Calculations on NiAs-type IrSn with DFT-PBEsol yield an e-ph resistivity at 300 K (I ∥ ab) of 7.886 micro-ohm cm, an e-ph resistivity at 300 K (I ∥ c) of 17.08 micro-ohm cm, an electron-phonon coupling constant λ of 0.335 and an electronic mean free path ℓ at 300 K of 12.12 nm.
With DFT-PBEsol, we obtain for YB2 (P6/mmm) (on the lattice of ScB2) an e-ph resistivity at 300 K (I ∥ ab) of 15.10 micro-ohm cm, an e-ph resistivity at 300 K (I ∥ c) of 19.48 micro-ohm cm, an electron-phonon coupling constant λ of 0.690 and an electronic mean free path ℓ at 300 K of 6.329 nm. In experiments on unstrained YB2 (AlB2 type, P6/mmm), the resistivity is 39 μΩ cm (single crystal, in the basal plane). In experiments on unstrained YB2 (phase not stated), the resistivity is 39 μΩ cm (298 K, probably sintered sample).
Calculations on AgAl3 (I4/mmm) with DFT-r2SCAN yield an e-ph resistivity at 300 K (I ∥ ab) of 5.714 micro-ohm cm, an e-ph resistivity at 300 K (I ∥ c) of 6.377 micro-ohm cm, an electron-phonon coupling constant λ of 0.519 and an electronic mean free path ℓ at 300 K of 11.96 nm.
Calculations on face-centered cubic Pd (ε = +2.4% along [001], all other strain components zero) with DFT-PBEsol yield an e-ph resistivity at 300 K (I ∥ ab) of 9.262 micro-ohm cm, an e-ph resistivity at 300 K (I ∥ c) of 9.030 micro-ohm cm, an electron-phonon coupling constant λ of 0.368 and an electronic mean free path ℓ at 300 K of 6.920 nm. As measured, unstrained Pd (Fm-3m) has a resistivity of 10.8 μΩ cm (293 K). As measured, unstrained Pd (fcc, Fm-3m) has a resistivity of 10.8 μΩ cm (273 K).
Calculations on rutile IrO2 (+2.4% (001) biaxial strain) with DFT-r2SCAN yield an e-ph resistivity at 300 K (I ∥ ab) of 8.764 micro-ohm cm, an e-ph resistivity at 300 K (I ∥ c) of 15.75 micro-ohm cm, an electron-phonon coupling constant λ of 0.181 and an electronic mean free path ℓ at 300 K of 12.97 nm. Measurements on unstrained IrO2 (rutile, P42/mnm) find a resistivity of 28 μΩ cm (single crystal, in the basal plane, 300 K, resistivity) and a resistivity of 49 μΩ cm (single crystal, along c, 300 K, resistivity).
Calculations on CaCu5-type YCu5 with DFT-r2SCAN yield an e-ph resistivity at 300 K (I ∥ ab) of 12.47 micro-ohm cm, an e-ph resistivity at 300 K (I ∥ c) of 5.624 micro-ohm cm, an electron-phonon coupling constant λ of 0.252 and an electronic mean free path ℓ at 300 K of 11.12 nm.
Calculations on Lu (P63/mmc) with DFT-r2SCAN yield an e-ph resistivity at 300 K (I ∥ ab) of 73.31 micro-ohm cm, an e-ph resistivity at 300 K (I ∥ c) of 31.94 micro-ohm cm, an electron-phonon coupling constant λ of 0.657 and an electronic mean free path ℓ at 300 K of 2.289 nm. Measurements on Lu (P63/mmc) find a resistivity of 76.6 μΩ cm (in the basal plane, 295 K, handbook value), a resistivity of 34.7 μΩ cm (along c, 295 K, handbook value) and an electron–phonon coupling constant of 0.31.
Calculations on AlB2-type VB2 (P6/mmm) (at 15 GPa) with DFT-PBEsol yield an e-ph resistivity at 300 K (I ∥ ab) of 6.793 micro-ohm cm, an e-ph resistivity at 300 K (I ∥ c) of 5.111 micro-ohm cm, an electron-phonon coupling constant λ of 0.284 and an electronic mean free path ℓ at 300 K of 11.94 nm. Experimentally, VB2 (AlB2 type, P6/mmm) at ambient pressure has a resistivity of 16 μΩ cm (293 K). Experimentally, VB2 (P6/mmm) at ambient pressure has a resistivity of 16 μΩ cm.
With DFT-PBEsol, we obtain for ordered W0.5Mo0.5N (P-6m2) (fixed TiMoN2 cell) an e-ph resistivity at 300 K (I ∥ ab) of 21.34 micro-ohm cm, an e-ph resistivity at 300 K (I ∥ c) of 14.48 micro-ohm cm, an electron-phonon coupling constant λ of 1.163 and an electronic mean free path ℓ at 300 K of 3.194 nm.
With DFT-PBEsol, we obtain for MoCu (P4/mmm) an e-ph resistivity at 300 K (I ∥ ab) of 7.869 micro-ohm cm, an e-ph resistivity at 300 K (I ∥ c) of 24.78 micro-ohm cm, an electron-phonon coupling constant λ of 0.518 and an electronic mean free path ℓ at 300 K of 6.173 nm.
With DFT-r2SCAN, we obtain for Ru3Rh (P-6m2) an e-ph resistivity at 300 K (I ∥ ab) of 8.004 micro-ohm cm, an e-ph resistivity at 300 K (I ∥ c) of 11.32 micro-ohm cm, an electron-phonon coupling constant λ of 0.432 and an electronic mean free path ℓ at 300 K of 7.260 nm.
With DFT-PBEsol, we obtain for Hf2CN (R3m) an e-ph resistivity at 300 K (I ∥ ab) of 16.16 micro-ohm cm, an e-ph resistivity at 300 K (I ∥ c) of 14.45 micro-ohm cm, an electron-phonon coupling constant λ of 0.287 and an electronic mean free path ℓ at 300 K of 10.49 nm.
With DFT-PBEsol, we obtain for Au (I4/mmm) an e-ph resistivity at 300 K (I ∥ ab) of 2.398 micro-ohm cm, an e-ph resistivity at 300 K (I ∥ c) of 2.357 micro-ohm cm, an electron-phonon coupling constant λ of 0.164 and an electronic mean free path ℓ at 300 K of 36.44 nm. Measurements on Au (Fm-3m) find an electron–phonon coupling constant of 0.13 (femtosecond pump-probe reflectivity). Measurements on Au (fcc, Fm-3m) find a resistivity of 2.2 μΩ cm (300 K) and a resistivity of 2.35 μΩ cm (293 K).
Calculations on Ti2CN (P4/nmm) ((2+2) SL) with DFT-PBEsol yield an e-ph resistivity at 300 K (I ∥ ab) of 12.73 micro-ohm cm, an e-ph resistivity at 300 K (I ∥ c) of 25.40 micro-ohm cm, an electron-phonon coupling constant λ of 0.389 and an electronic mean free path ℓ at 300 K of 8.415 nm.
With DFT-PBEsol, we obtain for Ti2AlC MAX phase (P63/mmc) (+1.5% biaxial strain in the (0001) plane) an e-ph resistivity at 300 K (I ∥ ab) of 8.899 micro-ohm cm, an e-ph resistivity at 300 K (I ∥ c) of 35.08 micro-ohm cm, an electron-phonon coupling constant λ of 0.156 and an electronic mean free path ℓ at 300 K of 15.25 nm. Experiment gives unstrained Ti2AlC (P63/mmc) a resistivity of 40 μΩ cm (ceramic) and a resistivity of 22.6 μΩ cm (298 K, electrical conductivity).
Calculations on Ni3Sn (P63/mmc) with DFT-PBEsol yield an e-ph resistivity at 300 K (I ∥ ab) of 16.57 micro-ohm cm, an e-ph resistivity at 300 K (I ∥ c) of 6.522 micro-ohm cm, an electron-phonon coupling constant λ of 0.148 and an electronic mean free path ℓ at 300 K of 13.03 nm. In experiments on Ni3Sn (P63/mmc), the resistivity is 6.5 μΩ cm (single crystal, 300 K, resistivity with current along c).
Calculations on ordered Hf0.5Zr0.5C (P4/nmm) with DFT-PBEsol yield an e-ph resistivity at 300 K (I ∥ ab) of 16.69 micro-ohm cm, an e-ph resistivity at 300 K (I ∥ c) of 15.68 micro-ohm cm, an electron-phonon coupling constant λ of 0.173 and an electronic mean free path ℓ at 300 K of 22.41 nm.
Calculations on TiAl (P-3m1) (2 + 2 superlattice) with DFT-PBEsol yield an e-ph resistivity at 300 K (I ∥ ab) of 34.31 micro-ohm cm, an e-ph resistivity at 300 K (I ∥ c) of 105.5 micro-ohm cm, an electron-phonon coupling constant λ of 0.664 and an electronic mean free path ℓ at 300 K of 2.971 nm. As measured, TiAl (P4/mmm) has a resistivity of 31 μΩ cm (295 K). As measured, TiAl (phase not stated) has a resistivity of 48.5 μΩ cm (fused sample).
With DFT-PBEsol, we obtain for MoIr3 (P63/mmc) an e-ph resistivity at 300 K (I ∥ ab) of 13.72 micro-ohm cm, an e-ph resistivity at 300 K (I ∥ c) of 13.57 micro-ohm cm, an electron-phonon coupling constant λ of 0.365 and an electronic mean free path ℓ at 300 K of 7.774 nm.
With DFT-r2SCAN, we obtain for TaGeSi (I4mm) an e-ph resistivity at 300 K (I ∥ ab) of 9.149 micro-ohm cm, an e-ph resistivity at 300 K (I ∥ c) of 12.69 micro-ohm cm, an electron-phonon coupling constant λ of 0.291 and an electronic mean free path ℓ at 300 K of 13.68 nm. Experimentally, TaGeSi (P6222) has a resistivity of 60 μΩ cm (298 K).
Calculations on Nb2InC MAX phase with DFT-r2SCAN yield an e-ph resistivity at 300 K (I ∥ ab) of 20.22 micro-ohm cm, an e-ph resistivity at 300 K (I ∥ c) of 40.10 micro-ohm cm, an electron-phonon coupling constant λ of 0.383 and an electronic mean free path ℓ at 300 K of 6.582 nm.
Calculations on AlWC2 (P-6m2) with DFT-r2SCAN yield an e-ph resistivity at 300 K (I ∥ ab) of 8.432 micro-ohm cm, an e-ph resistivity at 300 K (I ∥ c) of 9.553 micro-ohm cm and an electronic mean free path ℓ at 300 K of 16.60 nm.
Calculations on fluorite-type CoSi2 (Fm-3m) (-1% uniaxial strain along [001]) with DFT-PBEsol yield an e-ph resistivity at 300 K (I ∥ ab) of 8.943 micro-ohm cm, an e-ph resistivity at 300 K (I ∥ c) of 9.222 micro-ohm cm, an electron-phonon coupling constant λ of 0.376 and an electronic mean free path ℓ at 300 K of 10.86 nm. In experiments on unstrained CoSi2 (Fm-3m), the resistivity is 15 μΩ cm (single crystal, 298 K, high residual resistivity from defects). In experiments on unstrained CoSi2 (fluorite, Fm-3m), the resistivity is 15 μΩ cm (298 K, approximate).
With DFT-PBEsol, we obtain for LaAl2Ge2 (P-3m1) an e-ph resistivity at 300 K (I ∥ ab) of 15.80 micro-ohm cm, an e-ph resistivity at 300 K (I ∥ c) of 85.63 micro-ohm cm, an electron-phonon coupling constant λ of 0.339 and an electronic mean free path ℓ at 300 K of 8.277 nm.
Calculations on Nb2C (P-3m1) with DFT-r2SCAN yield an e-ph resistivity at 300 K (I ∥ ab) of 24.61 micro-ohm cm, an e-ph resistivity at 300 K (I ∥ c) of 20.43 micro-ohm cm, an electron-phonon coupling constant λ of 0.207 and an electronic mean free path ℓ at 300 K of 12.97 nm. In the lab, Nb2C (hcp, P63/mmc) shows a resistivity of 65 μΩ cm (298 K).
With DFT-PBEsol, we obtain for L10 PdZn (P4/mmm) an e-ph resistivity at 300 K (I ∥ ab) of 4.808 micro-ohm cm, an e-ph resistivity at 300 K (I ∥ c) of 2.626 micro-ohm cm, an electron-phonon coupling constant λ of 0.165 and an electronic mean free path ℓ at 300 K of 31.67 nm.
With DFT-PBEsol, we obtain for B1 ScS (+3% (111) biaxial strain) (remark: doubtful) an e-ph resistivity at 300 K (I ∥ ab) of 36.11 micro-ohm cm, an e-ph resistivity at 300 K (I ∥ c) of 33.47 micro-ohm cm, an electron-phonon coupling constant λ of 0.903 and an electronic mean free path ℓ at 300 K of 2.658 nm. Measurements on unstrained ScS (Fm-3m) find a resistivity of 20 μΩ cm (300 K). Measurements on unstrained ScS (rocksalt, Fm-3m) find an electron–phonon coupling constant of 0.61 (ceramic, by McMillan's formula, specific heat with McMillan formula).
Calculations on PdNiSi4 (P4/mmm) (fixed CoNiSi4 cell) with DFT-PBEsol yield an e-ph resistivity at 300 K (I ∥ ab) of 21.53 micro-ohm cm, an e-ph resistivity at 300 K (I ∥ c) of 17.37 micro-ohm cm, an electron-phonon coupling constant λ of 0.424 and an electronic mean free path ℓ at 300 K of 10.92 nm.
Calculations on hcp Li (P63/mmc) with DFT-r2SCAN yield an e-ph resistivity at 300 K (I ∥ ab) of 9.031 micro-ohm cm, an e-ph resistivity at 300 K (I ∥ c) of 9.219 micro-ohm cm, an electron-phonon coupling constant λ of 0.369 and an electronic mean free path ℓ at 300 K of 11.60 nm. Experiment gives Li (Im-3m) a resistivity of 8.55 μΩ cm (273 K, conductivity). Experiment gives Li (bcc, Im-3m) a resistivity of 8.55 μΩ cm (273 K). Experiment gives Li (phase not stated) an electron–phonon coupling constant of 0.45 (point-contact (transport-like) lambda, free-electron model, point-contact spectroscopy).
Calculations on LaPt5 (P6/mmm) with DFT-r2SCAN yield an e-ph resistivity at 300 K (I ∥ ab) of 32.70 micro-ohm cm, an e-ph resistivity at 300 K (I ∥ c) of 14.95 micro-ohm cm, an electron-phonon coupling constant λ of 0.472 and an electronic mean free path ℓ at 300 K of 5.037 nm.
Calculations on ZrTaC2 (P-6m2) with DFT-r2SCAN yield an e-ph resistivity at 300 K (I ∥ ab) of 70.02 micro-ohm cm, an e-ph resistivity at 300 K (I ∥ c) of 47.26 micro-ohm cm, an electron-phonon coupling constant λ of 1.615 and an electronic mean free path ℓ at 300 K of 1.916 nm.
Calculations on Ti2CS (P63/mmc) with DFT-PBEsol yield an e-ph resistivity at 300 K (I ∥ ab) of 13.89 micro-ohm cm, an e-ph resistivity at 300 K (I ∥ c) of 17.07 micro-ohm cm, an electron-phonon coupling constant λ of 0.112 and an electronic mean free path ℓ at 300 K of 20.59 nm. In experiments on it, the resistivity is 52 μΩ cm (211 MAX phase, 300 K).